Calculated properties

- K3CrF7 (space group P4/mbm), spins ferromagnetic: vdW-DF2 formation energy from the elements -3.12 eV/atom
- Ti$_{4}$HfN$_{5}$ (space group R$\bar{3}$m): DFT-r2SCAN formation energy from the elements -1.92 eV/atom
- Zr2VCN2 (space group P-3m1): DFT-PBE (remark: doubtful) formation energy from the elements -1.17 eV/atom
- SnTiCaSrO$_{6}$ (space group I$\bar{4}$): revPBE (remark: doubtful: it includes the strain energy of another functional's geometry) formation energy from the elements -2.53 eV/atom
- InAlO3 (space group R3c): DFT-PBEsol formation energy from the elements -2.32 eV/atom
- AuCu2Cl3 (space group Cmc21): DFT-PBEsol formation energy from the elements -0.28 eV/atom
- 2H-gallium arsenide: DFT-r2SCAN (remark: doubtful: it includes the strain energy of another functional's geometry) formation energy from the elements -0.45 eV/atom [experiment: GaAs (F-43m): formation enthalpy -17 kcal/mol (298 K)]
- delta′-niobium nitride (space group P6$_{3}$/mmc): DFT-PBE (remark: doubtful: it includes the strain energy of another functional's geometry) formation energy from the elements -1.23 eV/atom [experiment: NbN (hexagonal): formation enthalpy -56.8 kcal/mol]
- gamma-indium monoselenide (space group R3m): r2SCAN+D3(BJ) (remark: doubtful: it includes the strain energy of another functional's geometry) formation energy from the elements -0.67 eV/atom [experiment: formation enthalpy -118 kJ/mol (at 298 K)]
- SnInAg (space group I4mm): PBE+D3(BJ) formation energy from the elements 0.01 eV/atom
- FeTiLa$_{2}$O$_{6}$ (space group P4/mmm): DFT-PBEsol formation energy from the elements -2.95 eV/atom
- ZnHgSe$_{2}$ (space group P3m1): DFT-PBE formation energy from the elements -0.42 eV/atom
- B$_{3}$AlP$_{4}$ (space group P$\bar{4}$m2): DFT-PBEsol formation energy from the elements -0.30 eV/atom
- Hg$_{2}$CuIr (space group P4/mmm): LAK (remark: doubtful: it includes the strain energy of another functional's geometry) formation energy from the elements 0.68 eV/atom
- MoPtPb$_{2}$H$_{12}$ (space group C2/m): DFT-PBE formation energy from the elements 0.32 eV/atom
- AlGa$_{2}$In$_{2}$Sb$_{5}$ (space group C222): PET-OMAD-S (machine-learned potential) formation energy from the elements -0.09 eV/atom